Mg2Cd3SSe4 (Imm2)
functional: PET-MAD-S 1.6 (machine-learned potential)
atomic volume: 27.1 Å³/atom

GeSiC (P3m1, trigonal), at p = 9 GPa
functional: DFT-HSE06
atomic volume: 13.1 Å³/atom

AlKS$_{2}$ (C2, monoclinic)
functional: PET-MAD-S 1.6 (machine-learned potential)
atomic volume: 30.3 Å³/atom

InSc$_{7}$O$_{12}$ (Pm, monoclinic)
functional: DFT-PBEsol
atomic volume: 10.4 Å³/atom

BaTiN2 (P4/nmm)
functional: DFT-r2SCAN
atomic volume: 16.0 Å³/atom

Al$_{2}$PSb (R3m, rhombohedral), at p = 3 GPa
functional: DFT-r2SCAN
atomic volume: 23.8 Å³/atom

RhCa$_{2}$ (I4/mcm, tetragonal)
functional: DFT (LDA)
atomic volume: 23.8 Å³/atom

GaIn$_{3}$Se$_{2}$S$_{2}$ (R3m, rhombohedral)
functional: r2SCAN+D3(BJ)
atomic volume: 26.7 Å³/atom

Al$_{2}$Ga$_{4}$P$_{5}$Sb (P3m1, trigonal)
functional: GFN1-xTB (tight binding)
atomic volume: 22.7 Å³/atom

ZnCd$_{5}$Te$_{6}$ (P3m1, trigonal)
functional: DFT-PBEsol
atomic volume: 33.1 Å³/atom

HgGa2PbCl4 (C2/m)
functional: DFT-r2SCAN
atomic volume: 28.1 Å³/atom

AuSr$_{2}$Sb (Fm$\bar{3}$m, cubic)
functional: PBEsol+D3
atomic volume: 28.8 Å³/atom

AgYP (P$\bar{6}$m2, hexagonal)
functional: optPBE-vdW
atomic volume: 20.4 Å³/atom

K$_{4}$OBr$_{2}$ (I4/mmm, tetragonal)
functional: DFT-HSE06
atomic volume: 32.0 Å³/atom
lab value: volume = 31.25 Å³/atom (diffraction)

Al$_{2}$BP$_{3}$ (I$\bar{4}$m2, tetragonal)
functional: DFT (LDA)
atomic volume: 17.1 Å³/atom

MgZnCd2Te4 (Cm)
functional: DFT-r2SCAN
atomic volume: 33.1 Å³/atom

Zr$_{4}$Si$_{2}$CN (P$\bar{3}$m1, trigonal)
functional: optB86b-vdW
atomic volume: 15.7 Å³/atom

Ni$_{3}$Ag$_{2}$As (R$\bar{3}$m, rhombohedral)
functional: DFT-PBEsol
atomic volume: 13.2 Å³/atom

RuGe$_{2}$ (C2/m, monoclinic)
functional: DFT-r2SCAN
atomic volume: 15.6 Å³/atom

tetragonal LaVO4 (I41/amd), +2% uniaxial strain along [001]
functional: DFT-PBEsol
atomic volume: 15.0 Å³/atom
lab value: unstrained LaVO4 (P21/c): volume = 13.90 Å³/atom (293 K, diffraction)

Ir$_{3}$NaB (P6/mmm, hexagonal)
functional: r2SCAN+SOC
atomic volume: 14.1 Å³/atom

PbCdRhIr (F$\bar{4}$3m, cubic)
functional: PET-OMat-S (machine-learned potential)
atomic volume: 18.0 Å³/atom

La3Sn2Ga (P-3m1)
functional: DFT-HSE06
atomic volume: 30.0 Å³/atom

AgGeSiAsP$_{2}$ (P1, triclinic)
functional: DFT-r2SCAN
atomic volume: 21.0 Å³/atom

SrCsH$_{2}$F (P4/mmm, tetragonal), at p = 0.5 GPa
functional: BEEF-vdW
atomic volume: 23.3 Å³/atom

stannite-type SnZnCu$_{2}$Se$_{4}$
functional: HISS
atomic volume: 23.1 Å³/atom
lab value: volume = 22.93 Å³/atom (diffraction)

AlNiMnW (F$\bar{4}$3m, cubic)
functional: MACE-MPA-0 (machine-learned potential)
atomic volume: 12.8 Å³/atom

TaAlO$_{4}$ (F$\bar{4}$3m, cubic)
functional: DFT-PBEsol
atomic volume: 23.8 Å³/atom
lab value: TaAlO4 (C2/m): volume = 11.73 Å³/atom (diffraction)

SnPbSeTe (C2/m, monoclinic)
functional: DFT-PBEsol
atomic volume: 29.6 Å³/atom

Cd$_{2}$Pt$_{2}$La (I4/mmm, tetragonal)
functional: MACE-MPA-0 (machine-learned potential)
atomic volume: 22.6 Å³/atom

Cd2HfSnO6 (R3)
functional: DFT-r2SCAN
atomic volume: 12.6 Å³/atom

costibite (CoSbS)
functional: HSE12s
atomic volume: 17.0 Å³/atom
lab value: volume = 17.15 Å³/atom (diffraction)